Calculated properties

Within r²SCAN0, YIG (YIG) is found to have a calculated smallest direct gap of 4.66 eV. As measured, Y3Fe5O12 (Ia-3d) has a band gap of 3.0 eV.

Within AM05, pyrite-type nickel disulfide (Pa-3) is found to have a unit-cell parameter a of 5.520 Å. Experimentally, it has a = 5.676 Å (pyrite).

rhombohedral antimony telluride (R-3m) was studied in PBE, where its shear modulus (isotropic average) equals 12.2 GPa, its E_iso equals 29.3 GPa, its ν_iso equals 0.200, its elastic modulus C11 equals 61.6 GPa, its elastic modulus C12 equals 14.8 GPa and its elastic modulus C13 equals 8.3 GPa. When Sb2Te3 (R-3m) is measured, the shear modulus is 18 GPa (polycrystal, 300 K, resonant ultrasound) and the Young's modulus is 45 GPa (polycrystal, 300 K, resonant ultrasound).

Within AM05, cubic Cr3Ir (Pm-3n) is found to have an enthalpy of formation of -0.1 eV/atom.

Within B3LYP, In4Se3 (Pnnm) (remark: it relaxed far from the starting structure) is found to have a unit-cell parameter a of 12.808 Å, a unit-cell edge length b of 17.054 Å and a unit-cell edge length c of 4.161 Å. Experimentally, In4Se3 (Pnnm) has a = 15.297, b = 12.308, c = 4.081 Å (orthorhombic layered, X-ray diffraction, on the paper's own axes).

monoclinic AsSeI (P2_1/c) was studied in HSE06 (remark: it relaxed far from the starting structure), where its enthalpy of formation equals -0.2 eV/atom.

gamma-indium monoselenide was studied in PBEsol, where its volume per atom equals 29 Å^3/atom.

Within PET-OMATPES (a learned potential that was trained on r²SCAN), at its own relaxed structure and not DFT's, Ni2ZrAl (Fm-3m) is found to have an enthalpy of formation of -0.6 eV/atom.

Within B3LYP, monoclinic Ba(IO3)2·H2O (C2/c) is found to have a calculated energy band gap of 5.6 eV.

hexagonal ZrCl3 (zirconium trichloride) (P6_3/mcm) was studied in PBE0, where its volume per atom equals 34 Å^3/atom. Measurements on ZrCl3 (C2/m) find a volume of 40.84 Å³/atom (diffraction).

rock-salt gadolinium arsenide was studied in revPBE+D3, where its enthalpy of formation equals -1.6 eV/atom. As measured, it has a formation enthalpy of -74.4 kcal/mol, or -1.61 eV/atom (NaCl structure).

Within LDA, monoclinic SnGeS3 (P2_1/c) is found to have a volume per atom of 23 Å^3/atom. In the lab, it shows a volume of 24.47 Å³/atom (diffraction).